Task: estimate the DFT (r2SCAN) result for Y₅NiAg₄ (#123).
Answer: 4d-projected electron count per Y site in the occupied bands 2.2, barycentre of the filled part of the Y 4d band referenced to the Fermi energy -1.89 eV, 3d-projected electron count per Ni site in the occupied bands 8.9, barycentre of the filled part of the Ni 3d band referenced to the Fermi energy -1.68 eV, 4d-projected electron count per Ag site in the occupied bands 9.7 and barycentre of the filled part of the Ag 4d band referenced to the Fermi energy -5.26 eV

Task: estimate the r2SCAN+rVV10 result for K2TlAs (P21/m).
Answer: elastic tensor component C44 16.0 GPa, elastic tensor component C55 7.6 GPa, elastic tensor component C66 8.8 GPa, elastic tensor component C15 -2.0 GPa, elastic tensor component C25 1.5 GPa and elastic tensor component C35 -2.1 GPa

Q: What does r2SCAN shifted to the HSE06 gap give for AgAsOSe (#4)?
A: The index of refraction at 589 nm almost perpendicular to the ab-plane is 2.75, the index of refraction along b at a wavelength of 589 nm is 2.89 and the 589 nm refractive index along an indicatrix axis inclined at 10° to a is 3.08.

Q: What does r2SCAN+rVV10 give for C₁₀H₆B₂N₄F₄ (#12)?
A: The volume per atom is 10.1 A^3/atom.
In experiments on it, the volume is 10.73 Å³/atom (150 K, diffraction).

Q: What does DFT (r2SCAN) give for Y₂NS (#166)?
A: The bare Drude plasma energy is 4.50 eV, the smallest principal value of unscreened ħω_p is 3.97 eV, the lowest plasmon energy ħω_pl is 2.33 eV, the threshold photon energy ħω_ib for interband absorption is 0.60 eV, the transparency window width above the plasmon energy is 0.00 eV and the localized surface plasmon resonance quality factor −ε_1/ε_2 at 633 nm is 0.70.

Task: estimate the r2SCAN shifted to the HSE06 gap result for Na₂Ga₂SiS₆ (#43).
Answer: long-wavelength limit of the optical refractive index n_∞ 2.09, high-frequency dielectric constant 4.37, refractive index n (λ = 589 nm) 2.16, optical birefringence (λ → ∞) 0.023, optical birefringence at 589 nm 0.028 and Abbe number (ν_d) 21

Q: What does DFT (r2SCAN) give for Sr₂ErRuO₆ (#14)?
A: The M_tot (excl. 4f) is 0.00 μB per formula unit.

Q: What does DFT (r2SCAN) give for MgAlB₁₄ (magnesium aluminum boride) (#74)?
A: The CIELAB lightness L* is 55, the CIELAB red-green coordinate a* is 1, the b* coordinate in CIELAB colour space is -8 and the CIELAB chroma C* is 8.

Task: estimate the DFT (r2SCAN) result for Fe2Co8Rh (C2/m).
Answer: net magnetic moment μ 1.93 μB/atom

Q: What does DFT (r2SCAN) give for Y₄RuCu₂In (#166)?
A: The nearest-neighbour Y–Ru distance is 2.82 Å, the nearest-neighbour Y–Cu distance is 2.95 Å and the nearest-neighbour Y–In distance is 3.14 Å.

Task: estimate the DFT (r2SCAN) result for Nb₃B₂ (#127).
Answer: reflectivity (450 nm) 53 %, reflectivity (550 nm) 54 %, reflectivity (633 nm) 55 % and reflectivity (650 nm) 55 %

Task: estimate the DFT (r2SCAN) result for TaRh₉Sn₂ (#123).
Answer: reflectivity (450 nm) 62 %, reflectivity (550 nm) 62 %, reflectivity (633 nm) 61 % and reflectivity (650 nm) 61 %

Task: estimate the r2SCAN+rVV10 result for C₅H₁₁ClN₄O (#4).
Answer: nearest-neighbour H–O distance 0.98 Å, nearest-neighbour H–N distance 1.04 Å, nearest-neighbour C–H distance 1.09 Å, nearest-neighbour N–N distance 1.13 Å and nearest-neighbour H–Cl distance 2.11 Å

Q: What does DFT (r2SCAN) give for Ta₄Rh₂N (#227)?
A: The g(E_F) is 0.62 per eV per atom.

Q: What does DFT (r2SCAN) give for K3ScIn2O6 (C2/m)?
A: The formation energy is -2.20 eV/atom.

Q: What does r2SCAN+rVV10 give for InSn₂Sb₃ (#139) (remark: metallic, and in good metals electrons carry most of the heat)?
A: The B/G ratio is 2.11, the longitudinal acoustic velocity is 3.74 km s⁻¹, the transverse sound velocity is 2.01 km s⁻¹, the Debye sound velocity v_D is 2.25 km s⁻¹, the T_Debye is 220 K and the amorphous limit of the lattice thermal conductivity is 0.47 W/mK.

Task: estimate the r2SCAN+rVV10 result for PbS (lead monosulfide) (#194).
Answer: formation energy -0.60 eV/atom
Experimentally, PbS (Fm-3m) has a formation enthalpy of -100.4 kJ/mol (298 K).

Q: What does r2SCAN+rVV10 give for SnTe₂ (tin ditelluride) (#166)?
A: The DOS at E_F with SOC is 0.35 per eV per atom.

Task: estimate the DFT (r2SCAN) result for T′-lanthanum copper oxide.
Answer: E(VB) − E(VB−1) in the spin channel of the valence-band maximum 0.25 eV

Task: estimate the DFT (r2SCAN) result for Sc₂NbCo₂ (#71).
Answer: elastic shear modulus 40.7 GPa, Young's modulus (Y) 109 GPa, Poisson ratio (ν) 0.34, mass per unit volume 5.92 g/cc, bulk modulus 111 GPa and elastic anisotropy index Aᵁ 0.88

Q: What does DFT (r2SCAN) give for NiPt2Si2 (P-1)?
A: The elastic tensor component C24 is 40.6 GPa, the elastic tensor component C25 is -0.8 GPa, the elastic tensor component C26 is 1.8 GPa, the elastic tensor component C34 is 6.0 GPa, the elastic tensor component C35 is 3.0 GPa and the elastic tensor component C36 is -1.3 GPa.

Q: What does r2SCAN+U give for AlTi₂VO₆ (#1)?
A: The average atomic basin volume of aluminum from Bader analysis is 3.2 Å^3, the average atomic basin volume of titanium from Bader analysis is 7.6 Å^3, the average atomic basin volume of vanadium from Bader analysis is 9.2 Å^3 and the average atomic basin volume of oxygen from Bader analysis is 12.1 Å^3.

Task: estimate the DFT (r2SCAN) result for FeCuGe (#129).
Answer: EFG V_zz (Ge) -6.66 ×10²¹ V/m², EFG asymmetry parameter η at the Ge site 0.00, absolute value of the nuclear quadrupole coupling constant of germanium 31.6 MHz and highest NQR transition frequency for Ge 5.26 MHz

Task: estimate the r2SCAN shifted to the HSE06 gap result for AuSbOSe (#4).
Answer: theoretical E_onset − E_g 0.25 eV, E_onset (direct absorption, α = 10/μm) 3.00 eV, direct absorption coefficient at 589 nm 0.00 per μm and maximum theoretical PV efficiency for a 0.5-micrometer-thick absorber (direct absorption only) 8.5 %

Task: estimate the hybrid DFT (HSE06) result for Y₂BiPuO₈ (#65).
Answer: theoretical VBM–CBM gap 0.99 eV

Q: What does r2SCAN+U give for CaLa3Mn4O12 (Pm)?
A: The g(E_F) is 0.088 per eV per atom.

Task: estimate the DFT (r2SCAN) result for Na2SrPbF6 (R3).
Answer: m_h (∥ ab) 16 m_e and hole mass parallel to the c-axis 3.8 m_e

Q: What does DFT (r2SCAN) give for V₄AlC₂As (#187)?
A: The nearest-neighbour V–C distance is 2.02 Å, the nearest-neighbour V–As distance is 2.50 Å and the nearest-neighbour V–Al distance is 2.74 Å.

Task: estimate the r2SCAN+rVV10 result for Nb₃Ir₂Se₁₀ (#2).
Answer: nearest-neighbour Nb–Se distance 2.48 Å and nearest-neighbour Ir–Se distance 2.50 Å

Task: estimate the DFT (r2SCAN) result for MgRuCuGa (#47).
Answer: absolute value of the nuclear quadrupole coupling constant of ruthenium 16.1 MHz, highest NQR transition frequency for Ru 4.40 MHz, EFG V_zz (Cu) 5.17 ×10²¹ V/m², EFG asymmetry parameter η at the Cu site 0.26, absolute value of the nuclear quadrupole coupling constant of copper 27.5 MHz and highest NQR transition frequency for Cu 13.9 MHz

Task: estimate the DFT (r2SCAN) result for RbAgTcF₆ (#163).
Answer: electron density-of-states effective mass 9.2 m_e, N_c at 300 K 7e+20 cm^-3, separation between the lowest conduction band and the next one of the same spin 0.00 eV, ΔE from CBM to opposite-spin CBM 0.40 eV, hole effective mass m_h* 21 m_e and m*_DOS,h 14 m_e

Task: estimate the r2SCAN+U result for BaYMn₂O₅ (#123).
Answer: EFG V_zz (Ba) 11.2 ×10²¹ V/m², EFG asymmetry parameter η at the Ba site 0.00, absolute value of the nuclear quadrupole coupling constant of barium 63.8 MHz, highest NQR transition frequency for Ba 31.9 MHz, EFG V_zz (Y) -0.08 ×10²¹ V/m² and EFG asymmetry parameter η at the Y site 0.00